* vacancy-ordered double perovskite Cs$_2$SnCl$_6$: PBEsol volume 30.6 Å³ per atom [experiment: volume 30.78 Å³/atom (diffraction)]
* SrAlBi2 [P4/mmm]: HSE06 volume 29.3 Å³ per atom
* NaAuS [P63/mmc]: PBEsol volume 20.6 Å³ per atom
* cubic LaAlF$_6$ (lanthanum aluminum fluoride) [Fm-3m], under uniaxial strain of -1% in the [110] direction: r2SCAN volume 17.7 Å³ per atom